DFT-r2SCAN run on ScLuCsF7 in Amm2 finished: ε(0) = 8.5
vdW-DF2 run on GdSF (gadolinium fluorosulfide) in P4/nmm finished: volume per atom = 18.1 A^3/atom; vs lab value: volume = 16.75 Å³/atom (diffraction)